Simulation summary

Sr2ZrNbO6 in P4/mmm by MACE-MPA-0 (machine-learned potential) -> arithmetic mean of the Voigt and Reuss shear moduli 77.58 GPa, E_VRH 200.2 GPa, νH 0.290, polycrystalline longitudinal elastic wave velocity vl 7.016 km/s, isotropic aggregate VS 3.816 km/s, θD from the mean sound velocity 523.5 K
cubic potassium niobate by DFT-PBEsol -> arithmetic mean of the Voigt and Reuss shear moduli 120.4 GPa, E_VRH 298.4 GPa, c11 418.4 GPa, c12 77.01 GPa, c44 95.02 GPa [measured: C11 = 255 GPa (cubic, high-temperature cubic phase), C12 = 80 GPa (cubic, high-temperature cubic phase), C44 = 90 GPa (cubic perovskite)]
rhombohedral cesium germanium tribromide by PBEsol+D3 (remark: doubtful: this method may have relaxed the cell to another structure than the given one) -> arithmetic mean of the Voigt and Reuss shear moduli 18.09 GPa, E_VRH 45.62 GPa, c11 54.52 GPa, c12 17.93 GPa, c13 22.94 GPa
Al1 O4 Sc1 Zn1 in Imma by DFT-PBEsol -> arithmetic mean of the Voigt and Reuss shear moduli 85.85 GPa, E_VRH 221.3 GPa, νH 0.289, polycrystalline longitudinal elastic wave velocity vl 8.010 km/s, isotropic aggregate VS 4.364 km/s
Nb in Im-3m by MEAM (force field) -> arithmetic mean of the Voigt and Reuss shear moduli 31.96 GPa, E_VRH 90.32 GPa, c11 243.1 GPa, c12 138.1 GPa, c44 22.66 GPa [measured: shear modulus = 38 GPa (annealed), Young's modulus = 103 GPa (bcc, 298 K), C11 = 240.2 GPa (single crystal), C12 = 139 GPa (bcc, single crystal), C44 = 28.7 GPa (single crystal, 300 K)]
As2 Ga3 P1 in I-4m2 by MACE-MPA-0 (machine-learned potential) -> arithmetic mean of the Voigt and Reuss shear moduli 38.42 GPa, E_VRH 97.73 GPa, c11 130.7 GPa, c12 32.54 GPa, c13 54.03 GPa, c33 100.2 GPa
wurtzite gallium nitride by PET-OMAD-S (machine-learned potential) -> arithmetic mean of the Voigt and Reuss shear moduli 102.4 GPa, E_VRH 258.8 GPa, c11 333.5 GPa, c12 130.2 GPa, c13 86.34 GPa, c33 366.9 GPa [measured: shear modulus = 121 GPa (wurtzite, single crystal, indentation), Young's modulus = 320 GPa, C11 = 390 GPa (wurtzite, single crystal, bulk), C12 = 145 GPa (wurtzite), C13 = 106 GPa (single crystal, 300 K), C33 = 398 GPa (wurtzite, single crystal, bulk)]
Ge7 Ni7 Pd1 Si1 in Pm by SevenNet-l3i5 (machine-learned potential) -> arithmetic mean of the Voigt and Reuss shear moduli 38.40 GPa, E_VRH 105.6 GPa
NaLiTa2O6 in R32 by MACE-MPA-0 (machine-learned potential) -> arithmetic mean of the Voigt and Reuss shear moduli 85.79 GPa, E_VRH 213.8 GPa, c11 264.4 GPa, c12 55.97 GPa, c13 92.30 GPa, c33 256.1 GPa
hcp iron in P6_3/mmc by EAM (force field) -> arithmetic mean of the Voigt and Reuss shear moduli 27.82 GPa, E_VRH 76.50 GPa, c11 142.8 GPa, c12 115.4 GPa, c13 48.50 GPa, c33 208.5 GPa [measured: Fe (Im-3m): Young's modulus = 211.4 GPa (293 K, soft); Fe (α, Im-3m): shear modulus = 80 GPa (298 K)]
TaCo4Ni3Si4 in Pm by PET-OMat-S (machine-learned potential) -> arithmetic mean of the Voigt and Reuss shear moduli 59.43 GPa, E_VRH 161.5 GPa
cesium lead chloride in Pm-3m, lattice parameters set to CsHgCl3 values by DFT-PBE -> arithmetic mean of the Voigt and Reuss shear moduli 13.14 GPa, E_VRH 36.00 GPa, c11 103.6 GPa, c12 17.58 GPa, c44 4.19 GPa [measured: unstrained CsPbCl3 (Pm-3m): C44 = 5.04 GPa (by ultrasound); unstrained CsPbCl3 (cubic perovskite, Pm-3m): shear modulus = 5.67 GPa (single crystal, 323 K, isotropic Hill average from single-crystal elastic constants, ultrasonic pulse)]
Hf2 Mg1 O6 Zn1 in R3 by DFT-r2SCAN -> arithmetic mean of the Voigt and Reuss shear moduli 65.90 GPa, E_VRH 174.7 GPa, c11 308.6 GPa, c12 152.4 GPa, c13 91.66 GPa
nickel in Fm-3m by CHGNet 0.3.0 (machine-learned potential) -> arithmetic mean of the Voigt and Reuss shear moduli 68.72 GPa, E_VRH 186.4 GPa, c11 268.6 GPa, c12 189.8 GPa, c44 99.70 GPa, νH 0.356 [measured: shear modulus = 75.8 GPa (293 K), Young's modulus = 210 GPa (298 K), C11 = 246.5 GPa (cubic, single crystal, 298 K), C12 = 152 GPa (fcc, single crystal), C44 = 124.7 GPa (cubic, single crystal, 298 K), Poisson's ratio = 0.31 (fcc)]
Al3 As2 Sb1 in I-4m2, lattice parameters set to Ga3As2Sb values by DFT-PBEsol -> arithmetic mean of the Voigt and Reuss shear moduli 35.00 GPa, E_VRH 89.86 GPa, c11 123.8 GPa, c12 31.31 GPa, c13 53.58 GPa
Co2 Ni1 Pd1 Pt2 in C2/m by EAM (force field) -> arithmetic mean of the Voigt and Reuss shear moduli 62.48 GPa, E_VRH 171.2 GPa
Cu5 Ni3 in Cm by MACE-MPA-0 (machine-learned potential) -> arithmetic mean of the Voigt and Reuss shear moduli 60.93 GPa, E_VRH 161.0 GPa
GeWO5 in Amm2 by PET-OMat-S (machine-learned potential) -> arithmetic mean of the Voigt and Reuss shear moduli 77.13 GPa, E_VRH 200.4 GPa
C15 yttrium dialuminide by MACE-MPA-0 (machine-learned potential) -> arithmetic mean of the Voigt and Reuss shear moduli 55.03 GPa, E_VRH 131.0 GPa, c11 150.3 GPa, c12 30.73 GPa, c44 52.07 GPa, νH 0.191 [measured: C11 = 171 GPa]
Mg1 O2 Zn1 in R-3m by PET-MAD-S 1.6 (machine-learned potential) -> arithmetic mean of the Voigt and Reuss shear moduli 90.79 GPa, E_VRH 231.2 GPa, energy relative to the Pmn21 phase -32.74 meV per atom
B20 ruthenium monosilicide by PET-MAD-S 1.6 (machine-learned potential) -> arithmetic mean of the Voigt and Reuss shear moduli 69.86 GPa, E_VRH 183.3 GPa, c11 219.5 GPa, c12 133.4 GPa, c44 96.65 GPa, νH 0.312
rock-salt rubidium fluoride by DFT-r2SCAN -> arithmetic mean of the Voigt and Reuss shear moduli 13.83 GPa, E_VRH 36.28 GPa, c11 70.01 GPa, c12 13.05 GPa, νH 0.311 [measured: shear modulus = 12.84 GPa (rock salt, 295 K, Hill average of single-crystal constants, ultrasonic pulse), Young's modulus = 33.35 GPa (NaCl structure, polycrystal, 298 K, Voigt-Reuss-Hill average of single-crystal constants, from single-crystal elastic constants), C11 = 57 GPa (rock salt, single crystal), C12 = 12.55 GPa (NaCl structure, single crystal, adiabatic, extrapolated to 0 K), Poisson's ratio = 0.276 (298.15 K)]
Al1 La2 O6 Ru1 in P4/mmm by PET-OMat-S (machine-learned potential) -> arithmetic mean of the Voigt and Reuss shear moduli 71.65 GPa, E_VRH 190.9 GPa, c11 276.8 GPa, c12 170.4 GPa, c13 107.3 GPa, c33 385.8 GPa
Ca1 F2 O2 Ti1 in R3m by SevenNet-0 (machine-learned potential) -> arithmetic mean of the Voigt and Reuss shear moduli 28.59 GPa, E_VRH 79.75 GPa, c11 160.9 GPa, c12 136.5 GPa, c13 96.00 GPa, c33 163.6 GPa
GaAlNP in P3m1 by DFT-PBEsol -> arithmetic mean of the Voigt and Reuss shear moduli 62.08 GPa, E_VRH 158.6 GPa, c11 203.6 GPa, c12 82.23 GPa, c13 61.11 GPa, c33 254.2 GPa
B1 sodium fluoride by DFT-PBEsol -> arithmetic mean of the Voigt and Reuss shear moduli 31.49 GPa, E_VRH 77.72 GPa, c11 102.7 GPa, c12 21.72 GPa, c44 26.60 GPa [measured: shear modulus = 30.7 GPa, Young's modulus = 76 GPa, C11 = 97 GPa (NaCl type, single crystal, 300 K), C12 = 23.8 GPa, C44 = 28 GPa (300 K)]
Ti3VC2N2 in Cm by PET-MAD-S 1.6 (machine-learned potential) -> arithmetic mean of the Voigt and Reuss shear moduli 168.9 GPa, E_VRH 418.9 GPa
Cu2 Ga1 In1 O4 in P-3m1 by SevenNet-l3i5 (machine-learned potential) -> arithmetic mean of the Voigt and Reuss shear moduli 43.36 GPa, E_VRH 117.9 GPa, c11 176.1 GPa, c12 89.27 GPa, c13 106.0 GPa, c33 396.4 GPa
Bi1 Ca1 Li1 in P4/nmm by PET-OMat-S (machine-learned potential) -> arithmetic mean of the Voigt and Reuss shear moduli 23.02 GPa, E_VRH 55.38 GPa, c11 69.23 GPa, c12 10.99 GPa, c13 19.77 GPa, c33 43.46 GPa
Cd2 Se1 Te1 in P-4m2 by bond-order (force field) -> arithmetic mean of the Voigt and Reuss shear moduli 18.79 GPa, E_VRH 49.28 GPa, energy relative to the P3m1 phase -10.01 meV per atom
PtPd2GaAl2 in Cmmm by PET-OMat-S (machine-learned potential) -> arithmetic mean of the Voigt and Reuss shear moduli 37.68 GPa, E_VRH 104.4 GPa
Si7 Sn1 in Amm2 by PET-OMat-S (machine-learned potential) -> arithmetic mean of the Voigt and Reuss shear moduli 50.04 GPa, E_VRH 123.5 GPa, νH 0.234, Vickers hardness predicted by an empirical model 7.556 GPa, polycrystalline longitudinal elastic wave velocity vl 6.972 km/s, isotropic aggregate VS 4.109 km/s